formula & space group & system & method & remark & result & observed \\
\hline
ZnCuLaGe₂ & I4̄m2 & on the lattice of SrCuZnGe2 & HSE12 & - & mean density of states in a window of roughly ±0.2 eV centred on EF 0.278 states/eV per atom & - \\
Cu₂ErLaSi₂ & P3̄m1 & - & r²SCAN & - & mean density of states in a window of roughly ±0.2 eV centred on EF 0.901 states/eV per atom; spin polarization near the Fermi level -67.72 %; largest local spin magnetic moment μ_spin 2.929 Bohr magnetons & - \\
NiPt₄Co₂Fe & P2/m & +1% biaxial strain in the (100) plane, other dimensions held & r²SCAN & - & mean density of states in a window of roughly ±0.2 eV centred on EF 0.752 states/eV per atom; spin polarization near the Fermi level -62.18 %; largest local spin magnetic moment μ_spin 3.284 Bohr magnetons & - \\
dhcp aluminum & P6₃/mmc & +1.5% biaxial strain in the (0001) plane & GGA-PBEsol & - & mean density of states in a window of roughly ±0.2 eV centred on EF 0.396 states/eV per atom; Fermi velocity averaged over the Fermi surface 12.92 10⁵ m/s; ΔE vs. the undeformed cell 3.754 meV/atom; half-trace of the in-plane stress tensor (compression negative) 2.007 GPa & - \\
TiW₅Ta & Fmm2 & - & GGA-PBEsol & - & mean density of states in a window of roughly ±0.2 eV centred on EF 0.636 states/eV per atom; Hill shear modulus 114.2 GPa; Young's modulus (Voigt–Reuss–Hill average) 299.9 GPa; Voigt-Reuss-Hill Poisson ratio ν_VRH 0.314; longitudinal acoustic velocity (polycrystalline average) 4.955 km/s; vt (polycrystal) 2.583 km/s & - \\
La2Pd3Au4 & Fmmm & -2% biaxial strain in the (100) plane & GGA-PBEsol & - & mean density of states in a window of roughly ±0.2 eV centred on EF 0.394 states/eV per atom; ΔE vs. the undeformed cell 12.78 meV/atom; half-trace of the in-plane stress tensor (compression negative) -5.443 GPa & - \\
AuAlB₄ & P6/mmm & at 9 GPa & WC+SOC & - & mean density of states in a window of roughly ±0.2 eV centred on EF 0.129 states/eV per atom & - \\
TiZrSi₃ & Cmmm & - & r2SCAN+rVV10 & - & mean density of states in a window of roughly ±0.2 eV centred on EF 0.453 states/eV per atom & - \\
Mg2ZrCu & P4/mmm & - & GGA-PBEsol & - & mean density of states in a window of roughly ±0.2 eV centred on EF 0.696 states/eV per atom; Fermi velocity averaged over the Fermi surface 4.876 10⁵ m/s; relative total energy (I4/mmm phase taken as zero) 83.75 meV/atom & - \\
PtCuPTe2 & Cmc21 & -2% biaxial strain in the (100) plane & GGA-PBEsol & - & mean density of states in a window of roughly ±0.2 eV centred on EF 0.197 states/eV per atom; ΔE vs. the undeformed cell 8.983 meV/atom; half-trace of the in-plane stress tensor (compression negative) -3.385 GPa & - \\
Ge₂Si & P6₃/mmc & on the lattice of Ni2Si & GGA-PBEsol & - & mean density of states in a window of roughly ±0.2 eV centred on EF 0.371 states/eV per atom & - \\
Rh2Co3PtAl2 & Pmmm & - & r²SCAN & - & mean density of states in a window of roughly ±0.2 eV centred on EF 0.450 states/eV per atom; spin polarization near the Fermi level -50.58 %; largest local spin magnetic moment μ_spin 1.998 Bohr magnetons & - \\
PdHf₂Cr & Fm3̄m & - & GGA-PBEsol & - & mean density of states in a window of roughly ±0.2 eV centred on EF 0.750 states/eV per atom; Hill shear modulus 59.89 GPa; Young's modulus (Voigt–Reuss–Hill average) 160.8 GPa; elastic stiffness c11 262.8 GPa; elastic stiffness c12 123.5 GPa; elastic stiffness c44 54.14 GPa & - \\
hexagonal ε-niobium nitride & - & at 1.5 GPa, started as P63/mmc & HSE & - & mean density of states in a window of roughly ±0.2 eV centred on EF 0.400 states/eV per atom & - \\
Zn₂Pb₃Te₅ & R3̄m & on the lattice of Pb3Cd2Te5 & GGA-PBEsol & - & mean density of states in a window of roughly ±0.2 eV centred on EF 0.126 states/eV per atom & - \\
Al₂NbZr₃C₂ & P3m1 & +2% biaxial strain in the (0001) plane & BEEF-vdW & - & mean density of states in a window of roughly ±0.2 eV centred on EF 0.388 states/eV per atom; ΔE vs. the undeformed cell 10.38 meV/atom; half-trace of the in-plane stress tensor (compression negative) 4.935 GPa & - \\
Au₂Ag₅ & C2/m & +2% biaxial strain in the (100) plane & SCAN+rVV10 & - & mean density of states in a window of roughly ±0.2 eV centred on EF 0.261 states/eV per atom & - \\
Al₃CoW₂ & R3̄m & +3% biaxial strain in the (0001) plane & HSE & - & mean density of states in a window of roughly ±0.2 eV centred on EF 0.155 states/eV per atom & - \\
W₂Pb₂N₅ & C2/m & - & vdW-DF-cx & - & mean density of states in a window of roughly ±0.2 eV centred on EF 0.369 states/eV per atom & - \\
L12-ordered PtFe₃ & - & -0.5% biaxial strain in the (111) plane & LAK & - & mean density of states in a window of roughly ±0.2 eV centred on EF 0.852 states/eV per atom; Fermi velocity averaged over the Fermi surface 3.097 10⁵ m/s; spin polarization near the Fermi level -79.12 %; largest local spin magnetic moment μ_spin 3.145 Bohr magnetons & unstrained PtFe3 (Pm-3m): ordered moment = 2.7 μB (for Fe) \\
Sn₄AgAuPd₂ & P3̄m1 & +0.5% uniaxial strain along [0001] & HSE12 & - & mean density of states in a window of roughly ±0.2 eV centred on EF 0.275 states/eV per atom; ΔE vs. the undeformed cell 0.185 meV/atom; longitudinal stress in uniaxial tension (+) or compression (−) 0.606 GPa & - \\
Ti2Ni7 & Fmmm & - & DFT-LDA & - & mean density of states in a window of roughly ±0.2 eV centred on EF 0.977 states/eV per atom & - \\
SnMn₃ & Fm3̄m & -4.5% uniaxial strain along [001], other dimensions held & r2SCAN+rVV10 & not the ground state & mean density of states in a window of roughly ±0.2 eV centred on EF 0.766 states/eV per atom; Fermi velocity averaged over the Fermi surface 3.802 10⁵ m/s; spin polarization near the Fermi level -49.92 %; largest local spin magnetic moment μ_spin 3.786 Bohr magnetons & unstrained SnMn3 (hexagonal, AB-stacked breathing kagome, P63/mmc): ordered moment = 3 μB (for Mn, neutron diffraction) \\
MoHfS₂Te₂ & P3m1 & - & HSE & doubtful: the average over energy may be far from the value at the Fermi level itself, and can even change the other way & mean density of states in a window of roughly ±0.2 eV centred on EF 0.256 states/eV per atom & - \\